Simulation summary

When the Rb_Sr defect (6-fold site) in tristrontium silicate (P4/ncc, tetragonal) (1 in 12) is calculated with r²SCAN, the cell length a is 7.003 Å, the unit-cell edge length c is 10.82 Å, the mean distance between the dopant and its 6 nearest neighbours is 2.752 Å and the relative variation of the volume per atom is 1.599 %.
We ran r²SCAN on the Zn_Cd defect in CdSnAsSb (R3m, rhombohedral) (1 in 7) and found that its average DOS within approximately ±0.4 eV of the Fermi level is 0.073 states/eV per atom.
We ran rVV10 on a neutral Ge vacancy (site 4 of 4) in Ge4SSe3 (Pc) (32-atom cell) and found that its computed largest spacing between adjacent energy levels near the Fermi level is 0.780 eV and its computed HOMO-LUMO energy gap ΔE_HL is 0.125 eV. In the lab, GeS0.25Se0.75 (alloy, Pnma) shows a band gap of 1.27 eV (nanostructure, diffuse reflectance).
We ran GGA-PBEsol on the (0001) surface of tellurium (P3_121, trigonal) (9.9 Å film) and found that its surface energy is 0.49 J/m2.
We ran r²SCAN on the (100) surface of BaPb2F5I (P4/nmm) (12.0 Å film) and found that its computed bandgap is 3.36 eV.
We ran PET-OMAD-S (machine-learned potential) on Cs2KRbTe4Se2 (Cm, monoclinic) (remark: doubtful: it relaxed to a cell whose proportions differ from the given one's by over 8%) and found that its bulk modulus K is 15 GPa.
When the neutral Zn_S defect in H2ZnSO5 (C2/c, monoclinic) (36-atom cell) is calculated with r2SCAN+rVV10, the net spin magnetic moment per cell is 4 μ_B and the largest on-site spin moment is 0.832 μ_B.
When the (100) surface of NiCu2Al (I-4m2) (3.6 Å film) is calculated with r²SCAN, the average nearest-neighbor distance is 2.402 Å, the distance between the top and bottom atomic planes of the slab is 2.129 Å and the shortest interatomic distance is 2.397 Å.
We ran HSE03 on a nanosheet of HfPt2S3Se3 (Cm, monoclinic) (2 layers) (remark: doubtful) and found that its E_vac − E_CBM is 4.89 eV.
We ran optB88-vdW on niobium (P6_3/mmc, hexagonal) and found that its average DOS within approximately ±0.4 eV of the Fermi level is 0.892 states/eV per atom.
We ran GGA-PBEsol on Sr2Pd3AlSi4 (C222) and found that its average DOS within approximately ±0.4 eV of the Fermi level is 0.370 states/eV per atom.
When the (101) surface of Cu2ZnI4 (I-42m, tetragonal) (5.3 Å film) is calculated with GGA-PBEsol, the surface energy is 0.13 J/m2.
When FeBiO4 (Cmmm, orthorhombic) is calculated with OFR2, the average DOS within approximately ±0.4 eV of the Fermi level is 0.410 states/eV per atom, the spin polarization near the Fermi level is -2.00 % and the largest on-site spin moment is 2.954 μ_B.
We ran GGA-PBEsol on the As_S defect (site 4 of 4) in RbIn5S8 (C2/m, monoclinic) (1 in 16) and found that its net spin magnetic moment per cell is 0.981 μ_B and its largest on-site spin moment is 0.252 μ_B.
When the (10-11) surface of InCrO3 (R-3) (8.6 Å film) is calculated with HSE, the average nearest-neighbor distance is 1.900 Å, the distance between the top and bottom atomic planes of the slab is 8.220 Å and the shortest interatomic distance is 1.689 Å.
We ran HSEsol on RbAuSe (Cmcm) and found that its computed largest spacing between adjacent energy levels near the Fermi level is 2.552 eV and its computed HOMO-LUMO energy gap ΔE_HL is 2.552 eV.
We ran SevenNet-l3i5 (machine-learned potential) on Sn4Ge4TeSSe6 (Pm, monoclinic) and found that its bulk modulus K is 31 GPa.
When the (010) surface of MgLa2ZrO6 (P2_1/c, monoclinic) (11.5 Å film) is calculated with HSE, the average nearest-neighbor distance is 2.109 Å, the distance between the top and bottom atomic planes of the slab is 10.53 Å and the shortest interatomic distance is 1.956 Å.
We ran TPSSh on a neutral Hf vacancy in Hf2WIrO8 (Cmmm) (24-atom cell) and found that its computed HOMO-LUMO energy gap ΔE_HL is 0.615 eV, its net spin magnetic moment per cell is 2 μ_B and its largest on-site spin moment is 1.050 μ_B.
When NbWV2S8 (P3m1, trigonal) is calculated with vdW-DF-C09, the average DOS within approximately ±0.4 eV of the Fermi level is 0.495 states/eV per atom, the spin polarization near the Fermi level is -7.38 % and the largest on-site spin moment is 0.641 μ_B.
We ran N12 on the Zn_Ga defect (site 4 of 5) in In3Ga5P7As (Pmm2, orthorhombic) (1 in 10) (remark: doubtful: it includes the strain energy of another functional's geometry) and found that its ΔE_sub is 0.89 eV.
When a neutral O vacancy (6-fold site) in Ba3Y2MoO9 (P-3m1) (30-atom cell) is calculated with PBEsol+SOC, the net spin magnetic moment per cell is 1.994 μ_B, the largest on-site spin moment is 0.514 μ_B and the maximum absolute m_orb over all atomic sites is 0.050 μ_B.
We ran GGA-PBEsol on the (10-10) surface of ScAu2Zn2Ga (P-3m1, trigonal) (11.6 Å film) and found that its computed bandgap is 0.00 eV.
We ran GGA-PBEsol on the neutral V_F defect in cubic potassium copper fluoride (40-atom cell) and found that its average DOS within approximately ±0.4 eV of the Fermi level is 0.338 states/eV per atom.